Computed values

Formula  Space group  Case  Method  Remark  Result  expt.
MgDy2S3  P-3m1  -  PET-OMat-S (machine-learned potential)  without LO-TO splitting  highest Γ-point phonon frequency 329 cm⁻¹  -
lithium superoxide (LiO$_{2}$)  P4$_{2}$/mnm  -  r²SCAN  -  heat of formation -0.74 eV/atom  -
ordered Ba$_{0.5}$Sr$_{0.5}$Pb$_{2}$O$_{3}$  Amm2  on the lattice of BaSrSn4O6  r²SCAN  -  hole conductivity effective mass (directional harmonic mean) 0.584 m_0  -
LaCdIn  P6$_{3}$mc  -  r²SCAN  -  D(E) averaged from about 0.2 eV below to about 0.2 eV above E$_{F}$ 0.133 states/eV per atom  -
Li$_{8}$Cu  C2/m  on the lattice of Ag8Cu  GGA-PBEsol  -  mean nearest-neighbour distance 2.674 Å; ⟨d$_{NN}$⟩ (Li site, 12-fold coordination) 2.858 Å  -
ordered Ta$_{0.5}$Nb$_{0.5}$VO$_{3}$  R3  spins ferromagnetic  BLYP  -  D(E) averaged from about 0.2 eV below to about 0.2 eV above E$_{F}$ 0.324 states/eV per atom; spin polarization near E$_{F}$ -40.39 %; maximum site-projected spin moment 2.045 μB  -
ordered Pd$_{2}$In$_{0.5}$Ga$_{2.5}$  Cm  -  GGA-PBEsol  -  volume per atom 16.6 Å³ per atom  -
cesium hexafluorobromate(V) (CsBrF$_{6}$)  R$\bar{3}$m  -  GGA-PBEsol  doubtful  hole conductivity effective mass (directional harmonic mean) 6.049 m_0  -
CdHgZn$_{4}$O$_{6}$  P3m1  -  GGA-PBEsol  -  volume per atom 13.3 Å³ per atom  -
potassium antimony hexafluoride (KSbF$_{6}$)  R$\bar{3}$  -  GGA-PBEsol  -  volume per atom 15.7 Å³ per atom  -
BiAs$_{5}$Se$_{6}$Te$_{3}$  P3m1  -  TM  -  hole conductivity effective mass (directional harmonic mean) 0.401 m_0  -
LaAlF$_{6}$  Fm$\bar{3}$m  +2% uniaxial strain along [110]  rSCAN  doubtful  hole conductivity effective mass (directional harmonic mean) 5.642 m_0  -
W$_{2}$MnPtNi$_{2}$  P4mm  -  GGA-PBEsol  -  unit-cell edge length a 2.651 Å; unit-cell parameter c 11.23 Å; mass per unit volume 15.46 g/cc; mean nearest-neighbour distance 2.609 Å; minimum first-shell distance around Ni 2.592 Å; longest center-to-vertex distance in the Ni coordination polyhedron 2.663 Å  -
CaYPt$_{2}$Ga  Imm2  -  GGA-PBEsol  without LO-TO splitting  highest Γ-point phonon frequency 220 cm⁻¹  -
monoclinic Te2SeSO8  #8  +1% [010] uniaxial strain  GLLB-SC  doubtful  hole conductivity effective mass (directional harmonic mean) 4.412 m_0  -
ordered HgSn$_{0.5}$Ge$_{0.5}$Sb$_{1.5}$P$_{0.5}$  P1  -  GGA-PBEsol  -  volume per atom 30.1 Å³ per atom  -
SbGaO$_{3}$  Pm$\bar{3}$m  -  HSE  -  calculated lowest direct band-gap energy E$_{dir}$ 2.011 eV  -
BaCaSbBr  R$\bar{3}$m  -  GGA-PBEsol  -  bulk modulus B$_{0}$ 31 GPa  -
Ti$_{3}$Sn$_{2}$S$_{3}$Se$_{7}$  P3m1  -  MS0  doubtful: it includes the strain energy of another functional's geometry  heat of formation -0.88 eV/atom  -
MgTa2O6  C2/m  -  CHGNet 0.3.0+D3(BJ) (machine-learned potential)  -  volume per atom 12.5 Å³ per atom  MgTa2O6 (P42/mnm): volume = 11.38 Å³/atom (diffraction)
CdCr2SnO6  R3  -  mTASK  -  net magnetization 0.60 μ_B/atom  -
C$_{4}$H$_{5}$BrN$_{2}$O  P$\bar{1}$  at 1 GPa  PET-MAD-S 1.6+D3(BJ) (machine-learned potential)  -  lowest zone-center optical phonon frequency (negative if imaginary) 43.31 cm⁻¹  -
H$_{6}$NiO$_{3}$F$_{3}$  R3m  -  HLE17  -  net magnetization 0.08 μ_B/atom  -
Ti$_{6}$PtIn  Pm$\bar{3}$  at 6 GPa  r²SCAN  -  volume per atom 16.1 Å³ per atom  -
LiZrCoSi  F$\bar{4}$3m  on the lattice of LiZrIrSi  r2SCAN-L  -  hole conductivity effective mass (directional harmonic mean) 1.384 m_0; maximum site-projected spin moment 0.005 μB  -
PuCoC$_{2}$  Amm2  +0.75% biaxial strain in the (001) plane  vdW-DF2  -  net magnetization 1.24 μ_B/atom  -
ScAg$_{5}$As  P4/mmm  +1% biaxial strain in the (001) plane  GGA-PBEsol  -  volume per atom 18.7 Å³ per atom  -
Pd$_{6}$AuAg  P4/mmm  -  r²SCAN  doubtful  D(E) averaged from about 0.2 eV below to about 0.2 eV above E$_{F}$ 0.990 states/eV per atom  -
Cd$_{5}$Zn$_{2}$Se$_{7}$  R3m  -  optPBE-vdW  -  hole conductivity effective mass (directional harmonic mean) 0.181 m_0  -
Al$_{2}$Ga$_{2}$N$_{2}$PAs  Amm2  Amm2 order with 50% unlike pairs  TPSS  doubtful: it includes the strain energy of another functional's geometry  heat of formation -0.43 eV/atom  -
trizinc dinitride (Zn$_{3}$N$_{2}$)  P6$_{3}$/mmc  -  PET-OMAD-S (machine-learned potential)  -  single-crystal elastic constant C44 54.94 GPa; Poisson's ratio (Voigt–Reuss–Hill average) 0.322; longitudinal wave velocity of the polycrystalline aggregate 5.924 km s⁻¹; S-wave velocity of the polycrystalline material 3.036 km s⁻¹; elastic Debye temperature θ$_{D}$ 448.0 K  -
C6N6O3  P21  +0.75% biaxial strain in the (001) plane  r2SCAN+rVV10  -  volume per atom 12.6 Å³ per atom  -